First-principles data

AlB7N8 in Imm2, at 2 GPa by PET-OMat-S+D3(BJ) (machine-learned potential) => cell volume per atom 9 Å³/atom
Mo4SSe3Te4 in Pm, -1.6% uniaxial strain along [010] by r2SCAN+rVV10 => cell volume per atom 23 Å³/atom
Ga1 Rb1 Te2 in P63/mmc by DFT (PBEsol) => cell volume per atom 32 Å³/atom
Ge3 Si1 in P3m1, under biaxial strain of +2.4% in the (0001) plane by GFN1-xTB (tight binding) => cell volume per atom 25 Å³/atom
N2 Nb1 Ta1 in P-6, under biaxial strain of +1.5% in the (0001) plane by PET-MAD-S 1.6 (machine-learned potential) => cell volume per atom 12 Å³/atom
HfSSe in P3m1 by rev-vdW-DF2 => cell volume per atom 24 Å³/atom
Ag1 Cr1 F3 in I4/mcm, nonmagnetic calculation by DFT (PBEsol) => cell volume per atom 12 Å³/atom
S3 Se7 Sn5 in P3m1 by DFT (LDA) => cell volume per atom 24 Å³/atom
chalcopyrite LiInTe2 in I-42d by DFT (PBEsol) => cell volume per atom 32 Å³/atom
Ba2 Bi1 O6 Ta1 in Pmm2, under uniaxial strain of +2% in the [001] direction by PET-MAD-S 1.6 (machine-learned potential) => cell volume per atom 18 Å³/atom
Ba2 In1 Li1 O4 in P4/mmm by SevenNet-0 (machine-learned potential) => cell volume per atom 19 Å³/atom
InSb in Cmcm by DFT (PBEsol) => cell volume per atom 27 Å³/atom [observed: InSb (F-43m): volume 34.12 Å³/atom (diffraction)]
zinc-blende InN, at p = 3 GPa by GFN1-xTB (tight binding) => cell volume per atom 17 Å³/atom [observed: InN (P63mc) at ambient pressure: volume 15.39 Å³/atom (diffraction)]
WMoN2 in P-3m1 by PET-OMat-S (machine-learned potential) => cell volume per atom 10 Å³/atom
C1 Si1 in P-6m2 by r2SCAN+D4 => cell volume per atom 9 Å³/atom [observed: C1 Si1 (27-layer polytype, R3m): volume 10.34 Å³/atom (diffraction)]
Zn2HgS3 in P3m1 by DFT (PBEsol) => cell volume per atom 21 Å³/atom
Dy4 Mn1 Se7 in Cm by DFT (PBE) => cell volume per atom 25 Å³/atom
Co1 Fe3 in Pm-3m by LAK (remark: doubtful) => cell volume per atom 10 Å³/atom
orthorhombic BaTiO3 by MACE-MPA-0 (machine-learned potential) => cell volume per atom 13 Å³/atom [observed: volume 12.87 Å³/atom (diffraction)]
Ca1 Hf2 S6 W2 in P4/mmm, at p = 15 GPa by DFT (PBEsol) => cell volume per atom 17 Å³/atom
Mo1 Re1 Te4 in P-6m2 by rVV10 => cell volume per atom 27 Å³/atom
wurtzite MgO in P63mc by PW91 => cell volume per atom 12 Å³/atom [observed: MgO (Fm-3m): volume 9.34 Å³/atom (diffraction)]
Hf1 O6 Sn1 Sr2 in P4/mmm by DFT (PBEsol) => cell volume per atom 14 Å³/atom
PbSbAsO6 in P312 by PET-OMAD-S (machine-learned potential) => cell volume per atom 14 Å³/atom
Bi1 Ge1 Sb1 Te4 in R3m, under uniaxial strain of +1.2% in the [1-100] direction by rev-vdW-DF2 => cell volume per atom 32 Å³/atom
Hf1 S1 Se3 Sn1 in P3m1, under biaxial strain of -1% in the (0001) plane by PBE+D3(BJ) => cell volume per atom 24 Å³/atom
Mg1 O3 Zn2 in P3m1, P3m1 ordering, 17% unlike pairs by rigid-ion Morse (force field) => cell volume per atom 12 Å³/atom
O6 Pb2 Sc1 Ta1 in Pmm2 by DFT (PBEsol) => cell volume per atom 14 Å³/atom
Hf1 O8 Zr3 in P-4m2 by DFT (PBE) => cell volume per atom 11 Å³/atom
CoP3 skutterudite by PET-MAD-S 1.6 (machine-learned potential) => cell volume per atom 14 Å³/atom [observed: volume 14.33 Å³/atom (diffraction)]
cubic CsSnBr3 in Pm-3m by DFT (PBEsol) => cell volume per atom 39 Å³/atom
Cu2 O1 in Pn-3m by MS2 => cell volume per atom 13 Å³/atom [observed: volume 12.97 Å³/atom (diffraction)]